Simulation summary

Fe3P (I-4), +0.5% uniaxial strain along [001] | PBEsol | density of states within about 0.4 eV of the Fermi level: 0.969 states/eV per atom | spin polarisation near the Fermi level: -21.84 % | largest spin moment on one atom: 2.054 μB | energy relative to the unstrained cell: 0.245 meV/atom | uniaxial stress, positive in tension: 1.256 GPa [experiment: unstrained Fe3P (I-4): ordered moment 1.25 μB (for Fe, neutron diffraction)]